DFT results

* YAgPd$_{6}$O$_{8}$ (yttrium silver palladium oxide) in Pm-3, cubic: HSE06 theoretical widest gap near the Fermi level 0.520 eV, theoretical gap between filled and empty levels 0.520 eV
* Si in C2/m: r²SCAN theoretical widest gap near the Fermi level 0.407 eV, theoretical gap between filled and empty levels 0.407 eV [expt.: Si (Fd-3m): band gap 1.11 eV (indirect)]
* Al$_{4}$In$_{3}$AsSb$_{6}$ in Cm, monoclinic, Ga-on-Al substitution (Ga$_{\mathrm{Al}}$) (site 3 of 4), 1 in 12: HSE12+SOC theoretical widest gap near the Fermi level 0.386 eV, theoretical gap between filled and empty levels 0.386 eV
* elpasolite BiNaCs$_{2}$F$_{6}$ in Fm-3m, cubic: r²SCAN theoretical widest gap near the Fermi level 5.560 eV, theoretical gap between filled and empty levels 5.560 eV
* In3Ga4P7 in R3m: r²SCAN+SOC theoretical widest gap near the Fermi level 1.132 eV, theoretical gap between filled and empty levels 1.132 eV
* β-NaFeO2-type lithium indium sulfide: M06-2X theoretical widest gap near the Fermi level 5.653 eV, theoretical gap between filled and empty levels 5.653 eV [expt.: band gap 3.72 eV (orthorhombic wurtzite-type (beta-NaFeO2 type), single crystal, 80 K, optical absorption edge)]
* Ba$_{2}$LaTaO$_{6}$ (barium lanthanum tantalum oxide) in R-3, rhombohedral: HSE06 theoretical widest gap near the Fermi level 5.176 eV, theoretical gap between filled and empty levels 5.176 eV
* Rb2As3 in Fmmm: mBEEF theoretical widest gap near the Fermi level 0.801 eV, theoretical gap between filled and empty levels 0.801 eV
* magnesium metagermanate ilmenite, Co-on-Mg substitution (Co$_{\mathrm{Mg}}$), 1 in 8: HSE06 theoretical widest gap near the Fermi level 4.640 eV, theoretical gap between filled and empty levels 4.640 eV, net spin moment of the cell 3 μB, largest spin moment on one atom 2.667 μB [expt.: undoped MgGeO3 (Pbca): optical gap 5.68 eV (polycrystal, 295 K, diffuse reflectance)]
* Ga3VO7 in R3m, Ti substituting for Ga, 1 in 9: HSE06 (remark: doubtful) theoretical widest gap near the Fermi level 2.657 eV
* pyrite-type stannic oxide in Pa-3, cubic, W-on-Sn substitution (W$_{\mathrm{Sn}}$), 1 in 8: DD-r²SCANH (remark: doubtful: the moment doesn't fit the electron count, so bands are partly filled on this k-mesh) theoretical widest gap near the Fermi level 2.122 eV, theoretical gap between filled and empty levels 0.000 eV, net spin moment of the cell 1.75 μB, largest spin moment on one atom 1.340 μB [expt.: undoped SnO2 (rutile, P42/mnm): band gap 3.7 eV]
* rhombohedral CuScO$_{2}$, Ti-on-Sc substitution (Ti$_{\mathrm{Sc}}$), 1 in 13: HISS (remark: doubtful) theoretical widest gap near the Fermi level 3.502 eV [expt.: undoped CuScO2 (3-layer polytype, R-3m): optical gap 3.88 eV (powder, UV-vis absorption spectra)]
* KRhTe$_{2}$ (potassium rhodium telluride) in P-3m1, trigonal, Ru-on-Rh substitution (Ru$_{\mathrm{Rh}}$), 1 in 9: HSE06 (remark: doubtful: the moment doesn't fit the electron count, so bands are partly filled on this k-mesh) theoretical widest gap near the Fermi level 0.940 eV, theoretical gap between filled and empty levels 0.000 eV, net spin moment of the cell 0.500 μB, largest spin moment on one atom 0.155 μB
* rock-salt lead(II) selenide, Mg-on-Pb substitution (Mg$_{\mathrm{Pb}}$), 1 in 16: HSE06 theoretical widest gap near the Fermi level 0.761 eV, theoretical gap between filled and empty levels 0.761 eV [expt.: undoped PbSe (halite, Fm-3m): band gap 0.27 eV]
* Mg$_{3}$Cd$_{2}$ZnTe$_{6}$ (magnesium cadmium zinc telluride) in P-4m2, tetragonal, Bi-on-Te substitution (Bi$_{\mathrm{Te}}$) (site 2 of 3), 1 in 24: DSH (remark: doubtful) theoretical widest gap near the Fermi level 1.144 eV, net spin moment of the cell 1 μB, largest spin moment on one atom 0.311 μB
* ordered W$_{0.25}$Mo$_{0.75}$SeTe in Pmm2, orthorhombic: HSE12 theoretical widest gap near the Fermi level 1.387 eV, theoretical gap between filled and empty levels 1.387 eV
* In3GaAl4As8 in Pm, Si substituting for As (site 6 of 8), 1 in 16: HSE06 theoretical widest gap near the Fermi level 1.452 eV, theoretical gap between filled and empty levels 0.000 eV
* Cd3HgZn2Te6 in P3m1, As substituting for Te (site 6 of 6), 16.7% As: r²SCAN theoretical widest gap near the Fermi level 0.497 eV, theoretical gap between filled and empty levels 0.000 eV
* Mg$_{7}$ReC$_{12}$ (magnesium rhenium carbide) in C2/m, monoclinic, close pair: HSE06 theoretical widest gap near the Fermi level 0.248 eV, theoretical gap between filled and empty levels 0.088 eV
* ε-molybdic oxide, Pt-on-Mo substitution (Pt$_{\mathrm{Mo}}$), 12.5% Pt: HSE06 theoretical widest gap near the Fermi level 1.395 eV, theoretical gap between filled and empty levels 1.395 eV, net spin moment of the cell 2 μB, largest spin moment on one atom 1.006 μB [expt.: undoped MoO3 (Pnma): band gap 2.9 eV]
* lanthanum vanadate (LaVO$_{4}$) in P2$_{1}$/c, monoclinic, As-on-vanadium substitution (As$_{\mathrm{V}}$), 1 in 4: OFR2 theoretical widest gap near the Fermi level 3.789 eV, theoretical gap between filled and empty levels 3.789 eV [expt.: undoped LaVO4 (monoclinic monazite, P21/c): band gap 3.5 eV (powder)]
* tritin tetroxide (Sn$_{3}$O$_{4}$) in P2$_{1}$/c, monoclinic, Zr-on-Sn substitution (Zr$_{\mathrm{Sn}}$) (6-fold site), 8.33% Zr: HSE06+D3 theoretical widest gap near the Fermi level 2.600 eV, theoretical gap between filled and empty levels 2.600 eV [expt.: Sn3O4 (P21/c): band gap 2.61 eV (nanostructure, diffuse reflectance)]
* B-Nb2O5 in C2/c, Er substituting for Nb, 1 in 8: HLE17 theoretical widest gap near the Fermi level 1.212 eV, theoretical gap between filled and empty levels 0.000 eV [expt.: undoped Nb2O5 (phase not stated): band gap 3.4 eV (approximate)]
* Ga2GeO5 in Pnnm: r²SCAN+rVV10 theoretical widest gap near the Fermi level 3.201 eV, theoretical gap between filled and empty levels 3.201 eV
* ordered MoS$_{1.25}$Se$_{0.75}$ in P3m1, trigonal, neutral Se vacancy (V$_{\mathrm{Se}}$) (site 3 of 3), 36-atom cell: r²SCANh theoretical widest gap near the Fermi level 0.400 eV, theoretical gap between filled and empty levels 0.400 eV
* cobaltite (cobalt arsenic sulfide): HSEsol theoretical widest gap near the Fermi level 1.677 eV, theoretical gap between filled and empty levels 1.677 eV [expt.: band gap 0.5 eV (cobaltite)]
* Al$_{7}$P$_{5}$As$_{2}$ in Cm, monoclinic, neutral Al vacancy (V$_{\mathrm{Al}}$) (site 1 of 7), 42-atom cell: HSE06 theoretical widest gap near the Fermi level 0.992 eV, theoretical gap between filled and empty levels 0.622 eV, net spin moment of the cell 3 μB, largest spin moment on one atom 0.384 μB
* In$_{4}$GaAlN$_{6}$ (indium gallium aluminum nitride) in R3, rhombohedral, O-on-N substitution (O$_{\mathrm{N}}$) (next to 4 In), 1 in 12: r²SCAN+rVV10 theoretical widest gap near the Fermi level 0.396 eV, theoretical gap between filled and empty levels 0.000 eV
* Ge7Si in P21/m, Sb substituting for Si, 1 in 4: HSE06 theoretical widest gap near the Fermi level 0.216 eV, theoretical gap between filled and empty levels 0.000 eV
* KLa$_{2}$TaO$_{6}$ (potassium lanthanum tantalum oxide) in R3, rhombohedral, neutral O vacancy (V$_{\mathrm{O}}$) (4-fold site), 30-atom cell: HSE06 theoretical widest gap near the Fermi level 3.562 eV, theoretical gap between filled and empty levels 1.285 eV
* cadmium orthostannate (Cd$_{2}$SnO$_{4}$) in C2/m, monoclinic, neutral Cd vacancy (V$_{\mathrm{Cd}}$), 28-atom cell: DD-PBE0 (remark: doubtful) theoretical widest gap near the Fermi level 0.713 eV
* ordered In$_{0.25}$Ga$_{0.25}$Al$_{0.5}$Sb in Amm2, orthorhombic, neutral antisite Ga on the Al sublattice (Ga$_{\mathrm{Al}}$) (site 2 of 2), 32-atom cell: GW (G0W0@r²SCAN) theoretical widest gap near the Fermi level 1.123 eV, theoretical gap between filled and empty levels 1.123 eV